We ran r2SCAN shifted to the HSE06 gap on Ra3Si6O12N2 (P-3) and found that its ordinary refractive index at 589 nm is 1.72 and its c-axis refractive index at 589 nm is 1.73.
We ran r2SCAN+rVV10 shifted to the HSE06 gap on RbNaAsS3 (C2/m) and found that its refractive index at 589 nm for light polarized at 5° to a is 2.12, its real part of the refractive index for E ∥ b at 589 nm is 2.19 and its index of refraction at 589 nm almost perpendicular to the ab-plane is 2.35.
We ran r2SCAN+U shifted to the HSE06 gap on Sr5Fe4WO15 (C2/m) and found that its index of refraction at 589 nm approximately perpendicular to the bc-plane is 1.65, its real part of the refractive index for E ∥ b at 589 nm is 1.86 and its 589 nm refractive index for polarization 7° off the c-axis is 2.02.
When La6TiGe2S14 (P3) is calculated with r2SCAN shifted to the HSE06 gap, the ordinary refractive index at 589 nm is 2.71 and the c-axis refractive index at 589 nm is 2.60.
When Cs2Nb3O5Cl7 (C2/c) is calculated with r2SCAN+rVV10 shifted to the HSE06 gap, the c-axis refractive index at 589 nm is 2.02, the real part of the refractive index for E ∥ b at 589 nm is 2.03 and the RI (589 nm, ⊥ bc plane) is 2.10.
When rhombohedral FrIF₆ (R3̄) is calculated with r2SCAN shifted to the HSE06 gap + spin-orbit coupling, the ordinary refractive index at 589 nm is 1.69 and the c-axis refractive index at 589 nm is 1.70.
When C6H3N3O9 (P21) is calculated with r2SCAN+rVV10 shifted to the HSE06 gap, the 589 nm refractive index for polarization 5° off the c-axis is 1.69, the real part of the refractive index for E ∥ b at 589 nm is 2.12 and the index of refraction at 589 nm approximately perpendicular to the bc-plane is 2.25.
We ran r2SCAN shifted to the HSE06 gap on orthorhombic RaSbO₂Br (Cmcm) and found that its refractive index at 589 nm for light polarized along a is 2.01, its real part of the refractive index for E ∥ b at 589 nm is 1.95 and its c-axis refractive index at 589 nm is 2.07.
We ran r2SCAN+rVV10 shifted to the HSE06 gap on triclinic US₄Cl (P1̄) and found that its refractive index at 589 nm for light polarized at 9° to a is 2.45, its index of refraction at 589 nm almost perpendicular to the ab-plane is 2.70 and its refractive index for 589 nm light polarised at an angle of 9° to the b-axis is 3.15.
We ran r2SCAN+U shifted to the HSE06 gap on rhombohedral Ac₂NiCoO₆ (R3̄) and found that its ordinary refractive index at 589 nm is 2.83 and its c-axis refractive index at 589 nm is 2.82.
We ran r2SCAN+rVV10 shifted to the HSE06 gap on triclinic C₃₂H₂₈N₆NiO₄ (P1̄) and found that its refractive index for 589 nm light polarised at an angle of 17° to the b-axis is 1.64, its index of refraction at 589 nm almost perpendicular to the ab-plane is 1.87 and its refractive index at 589 nm for light polarized at 21° to a is 1.89.
When orthorhombic Ca₁₁AlSb₉ (Iba2) is calculated with r2SCAN+rVV10 shifted to the HSE06 gap, the refractive index at 589 nm for light polarized along a is 4.37, the real part of the refractive index for E ∥ b at 589 nm is 5.23 and the c-axis refractive index at 589 nm is 4.30.
When tetragonal HfSnO₄ (I4̄m2) is calculated with r2SCAN shifted to the HSE06 gap, the ordinary refractive index at 589 nm is 1.91 and the c-axis refractive index at 589 nm is 1.93.
We ran r2SCAN shifted to the HSE06 gap on KTl3Zn2F8 (P-3m1) and found that its ordinary refractive index at 589 nm is 1.69 and its c-axis refractive index at 589 nm is 1.72.
When Li4AlCrO6 (C2) is calculated with r2SCAN+U shifted to the HSE06 gap, the refractive index at 589 nm normal to the ab plane is 2.41, the real part of the refractive index for E ∥ b at 589 nm is 2.83 and the refractive index at 589 nm for light polarized along a is 3.06.
When CsBiTeO6 (P312) is calculated with r2SCAN shifted to the HSE06 gap, the ordinary refractive index at 589 nm is 1.92 and the c-axis refractive index at 589 nm is 1.81.
We ran r2SCAN+rVV10 shifted to the HSE06 gap on K3InBi2 (Ibam) and found that its refractive index at 589 nm for light polarized along a is 3.37, its real part of the refractive index for E ∥ b at 589 nm is 2.92 and its c-axis refractive index at 589 nm is 3.95.
We ran r2SCAN shifted to the HSE06 gap on trigonal SmDyCF₂ (P3m1) and found that its ordinary refractive index at 589 nm is 3.38 and its c-axis refractive index at 589 nm is 2.71.
When Ga2GeTe (I-42d) is calculated with r2SCAN+rVV10 shifted to the HSE06 gap, the ordinary refractive index at 589 nm is 4.59 and the c-axis refractive index at 589 nm is 4.68.
When KAcZn2H8 (P-3) is calculated with r2SCAN shifted to the HSE06 gap, the ordinary refractive index at 589 nm is 1.98 and the c-axis refractive index at 589 nm is 1.91.
We ran r2SCAN shifted to the HSE06 gap on monoclinic HfO(SO₄) (hafnyl sulfate) (C2/c) and found that its refractive index at 589 nm for light polarized at 32° to a is 1.70, its real part of the refractive index for E ∥ b at 589 nm is 1.76 and its 589 nm refractive index for polarization 30° off the c-axis is 1.80.
When bismoclite (bismuth(III) oxychloride) is calculated with r2SCAN shifted to the HSE06 gap + spin-orbit coupling, the ordinary refractive index at 589 nm is 2.58 and the c-axis refractive index at 589 nm is 2.36. Experiment gives it a refractive index of 2.15 (at 589.3 nm, in the basal plane) and a refractive index of 2.15 (tetragonal, E0_1 type, at 589 nm).
We ran r2SCAN+rVV10 shifted to the HSE06 gap on Tl2InSbCl6 (R3) and found that its ordinary refractive index at 589 nm is 2.36 and its c-axis refractive index at 589 nm is 2.37.
We ran r2SCAN+rVV10 shifted to the HSE06 gap on orthorhombic SrSn₂Te₃ (Pmc2₁) and found that its refractive index at 589 nm for light polarized along a is 4.24, its real part of the refractive index for E ∥ b at 589 nm is 4.83 and its c-axis refractive index at 589 nm is 4.91.